First-principles data

formula  space group  system  method  remark  result  measured
cesium sodium telluride (CsNaTe)  P4/nmm  (1 0 0) slab, 5.2 Å slab  PBEsol  -  surface energy 0.23 J/m2  -
lanthanum platinum germanide (LaPtGe3)  P2/m  (1 1 0) slab, 12.0 Å slab  PBEsol  doubtful: the cells may differ in a second way, such as a distortion that only some of them made, so their differences needn't come from the stated change  surface energy 0.98 J/m2  -
Ni4AgIn intermetallic  F-43m  Au on the Ni site, site fraction 1/16  PBEsol+DMFT  not the ground state  largest lasting moment of a d shell in the paramagnet 0.192 μB; largest instantaneous moment of a d shell 1.003 μB  -
BaPd2Al5 intermetallic  Immm  (0 1 0) slab, 14.6 Å slab  r2SCAN  -  work function 3.38 eV  -
RuAgBi2O6  R3  neutral Bi vacancy (site 2 of 2), 30-atom cell, from the pure elements  PBEsol  -  formation energy 3.06 eV  -
Mg2AgInSe4  Cm  (010) surface, 4.3 Å film  BLYP  -  electron affinity 3.36 eV  -
Ti3Hf2C2N3  C2  -  r2SCAN  -  density of states within about 0.4 eV of the Fermi level 0.339 states/eV per atom  -
lead titanium oxide (Pb2Ti3O8)  C2/m  -  HSE06  -  calculated smallest direct gap 3.334 eV  -
(0 0 1) scheelite-type UGeO4 surface  -  11.0 Å slab  PET-OMat-S+D3(BJ) (machine-learned potential)  -  surface energy 1.12 J/m2  -
MgZn3S2Te2  Pm  -  r2SCAN  -  lattice constant a 6.675 Å; lattice constant b 4.090 Å; lattice constant c 7.248 Å  -
demicheleite-(Cl) (BiSCl)  Pnma  Mg on the Bi site, Mg doping level: 12.5%  HSE06+D3(BJ)  -  calculated widest gap near the Fermi level 2.241 eV; calculated gap between filled and empty levels 0.000 eV  undoped BiSCl (Pnma): band gap = 1.9 eV (powder)
quaternary Heusler CrFeCoGe  F-43m  -  PBEsol  -  net magnetic moment 0.75 μB/atom  saturation moment per atom = 0.75 μB (polycrystal, 5 K, M(H) in a PPMS)
manganese nickel fluoride (MnNiF6)  R-3  -  HSE06  -  net magnetic moment 0.62 μB/atom  saturation moment per atom = 0.569 μB (LiSbF6 type, 4.2 K, magnetization vs 1/H)
SrPd2ZnGa intermetallic  I-4m2  neutral Pd monovacancy, 25-site supercell  LDA  -  density of states within about 0.4 eV of the Fermi level 0.454 states/eV per atom  -
ZrNi3Ge2Si2  Pm  neutral Si monovacancy (10-fold site), 32 atoms per supercell, pure elements as reference  r2SCAN  doubtful: a label or description may not fit the structure that was computed  formation energy 0.66 eV  -
In2Ga2AsSb3  Amm2  -  r2SCAN  -  lattice constant a 4.394 Å; lattice constant b 8.822 Å; lattice constant c 12.52 Å  -
Pd4NiAl5  P4/mmm  -  PBEsol  -  lowest optical phonon at the zone centre (negative if imaginary) 67.33 cm⁻¹  -
lead tantalum ruthenium oxide (Pb2TaRuO6)  R-3  -  r2SCAN+rVV10  -  density of states within about 0.2 eV of the Fermi level 0.333 states/eV per atom; spin polarisation near the Fermi level -99.90 %; largest spin moment on one atom 0.680 μB  -
TiMo3 intermetallic  Cmmm  (0 1 0) slab, 4.5 Å slab  WC  -  work function 4.63 eV  -
Cs4Ga2H8ClF  I4/mmm  -  HSE06  -  calculated band gap 1.83 eV  -
Co3Ni3Si4  Pmm2  -  GAM  -  density of states within about 0.4 eV of the Fermi level 0.711 states/eV per atom; spin polarisation near the Fermi level -27.97 %; largest spin moment on one atom 1.235 μB  -
CrRh8 intermetallic  I4/mmm  -  PET-OMat-S (machine-learned potential)  -  bulk modulus 230 GPa  -
Sc2Mn2Fe3CoC2  Fmmm  -  PET-OMat-S (machine-learned potential)  -  formation energy -0.21 eV/atom  -
Y2CrMoCSi2  Cm  -  r2SCAN  -  density of states within about 0.4 eV of the Fermi level 0.374 states/eV per atom  -